With r²SCAN+rVV10, we obtain for Cu4AlGa3O8 in #1 (remark: doubtful: it includes the strain energy of another functional's geometry) a ΔEf of -1.59 eV per atom.
With GGA-PBEsol, we obtain for La9Ru2Sn3 in #164 a ΔEf of -0.44 eV per atom.
When TaPd3 (I4/mmm) is measured, the formation enthalpy is -144.4 kJ/mol (direct synthesis calorimetry at 1473 K). Calculations on D022 TaPd3 with PET-OMAD-S (machine-learned potential) yield a ΔEf of -0.53 eV per atom.
As measured, CdTiO3 (phase not stated) has a formation enthalpy of -1231.8 kJ/mol (298 K). Calculations on CdTiO3 in I4/mcm with r²SCAN yield a ΔEf of -2.50 eV per atom.